Simulation summary

[PBEsol] rhombohedral Li2NbAsO6 (space group R3), Hf_Nb defect, 1 in 4: a-axis length = 5.077 Å, length of lattice vector c = 13.92 Å, mean dopant-site bond length (CN = 6) = 2.070 Å, relative change in volume per atom = 0.718 %
[PBEsol] monoclinic TiW4 intermetallic (space group C2/m): smallest interatomic separation = 2.702 Å
[PBE] delta′-NbN (space group P63/mmc), (11-20) surface, 4.4 Å film: DOS within ~0.2 eV of EF = 0.767 states/eV per atom
[MACE-MPA-0 (machine-learned potential)] tetragonal nickel thallium selenide (Ni2TlSe2) (space group I4/mmm): average volume per atom = 20.2 Å3/atom; vs observed: volume = 20.04 Å³/atom (diffraction)
[PET-MAD-S 1.6 (machine-learned potential)] B1 HfC, substitutional vanadium on the Hf site, 1 in 16: substitution energy = 1.69 eV
[PBE] monoclinic zirconium titanium oxide (ZrTiO4) (space group C2/m), (100) surface plane, 10.1 Å film: calculated band-gap energy = 1.94 eV; vs observed: bulk ZrTiO4 (alloy, Pbcn): band gap = 3.65 eV (diffuse reflectance at room temperature)
[PBE+D3(BJ)] trigonal potassium oxide (K2O) (space group P-3), (0001) surface plane, 4.5 Å film (remark: doubtful: it includes the strain energy of another functional's geometry): surface energy γ = 0.20 J/m^2
[SevenNet-0 (machine-learned potential)] tetragonal BiAsO4(001) surface (space group I41/a), 8.7 Å film: surface energy γ = 0.44 J/m^2
[r2SCAN] Bi2VSbO8 (space group P-1): hole effective mass (harmonic mean over directions) = 2.371 m0
[PBEsol] BaSr3Hg2Bi4 (space group Cm): average volume per atom = 35.7 Å3/atom
[PBE] tetragonal Zn4La2C2AsP (space group P4mm): mixing energy relative to Zn2LaCP and Zn2LaCAs in the P4mm structure = 2.825 meV/atom
[PBEsol] rhombohedral MgTiNi2Bi2 intermetallic (space group R3m), (11-20) surface plane, 8.6 Å film: average distance from each atom to its closest neighbor = 2.505 Å, separation of the film's two opposite outermost atomic planes = 7.058 Å, smallest interatomic separation = 2.312 Å
[WC] orthorhombic hafnium titanium oxide (HfTi3O8) (space group Cmmm), V_Ti⁰ defect (site 1 of 2), 24-atom cell, from the pure elements (remark: doubtful: it includes the strain energy of another functional's geometry): E_f = 15.23 eV
[PBE] monoclinic Mo3Al3SiGe2 (space group C2): DOS within ~0.4 eV of EF = 0.473 states/eV per atom, mixing energy relative to MoAlGe and MoAlSi in the P3212 structure = 3.555 meV/atom
[PBEsol] tetragonal Mo2CuAl5 intermetallic (space group P4/mmm), Cu_Mo⁰ defect (next to 12 Al), 32-atom cell, from the pure elements: E_f = 1.33 eV
[RPBE] rhombohedral InGaAsSb (space group R3m): DOS within ~0.2 eV of EF = 0.073 states/eV per atom
[PBE+D3(BJ)] monoclinic SnGeSe4 (space group C2/m), two-dimensional (2D) nanosheet, 1 layer: ΔHf = -0.15 eV per atom
[PBEsol] rhombohedral yttrium hafnium tin oxide (Y4Hf3SnO14) (space group R-3m): ΔHf = -3.37 eV per atom
[r2SCAN] tetragonal FeRu intermetallic (space group P4/mmm): DOS within ~0.4 eV of EF = 1.307 states/eV per atom
[PBE] CaPbTe2 (space group R-3m): hole effective mass (harmonic mean over directions) = 0.253 m0
[AM05] trigonal aluminum scandium indium nitride (AlScInN3) (space group P3m1), V_N⁰ defect (next to 3 In and 3 Sc), 24-atom cell (remark: doubtful: the moment doesn't fit the electron count, so bands are partly filled on this k-mesh): total magnetic moment per cell = 0.805 Bohr magnetons, highest spin magnetic moment among all atomic sites = 0.141 Bohr magnetons
[PBE+D3(BJ)] rhombohedral Ga3P3H2 (space group R3m), two-dimensional (2D) nanosheet, 2 layers (remark: doubtful): valence band maximum below the vacuum level = 2.75 eV
[HSE06@PBE] PbSb2O6-type SrSb2O6 (space group P-31m): calculated max. energy gap near EF = 4.704 eV, calculated E_LUMO − E_HOMO = 4.704 eV; vs observed: band gap = 5.0 eV (powder, optical)
[LDA] orthorhombic Cd2SnO4(010) surface, 10.0 Å film: conduction band minimum below the vacuum level = 5.61 eV